Calculated properties

Formula, Symmetry, observed, Functional, Result
trigonal Te, P3121, "a = 4.457, c = 5.927 Å (hexagonal)", SCAN, a-axis length 4.434 Å; unit-cell parameter c 5.932 Å
alpha-LiBO2, -, volume 9.26 Å³/atom (diffraction), BEEF-vdW, mean atomic volume 9.9 Å³ per atom
CsOH, Cmc21, -, r2SCAN+rVV10, mean atomic volume 17.8 Å³ per atom
fcc Rh, -, volume 13.75 Å³/atom (diffraction), DFT (PBE), mean atomic volume 14.0 Å³ per atom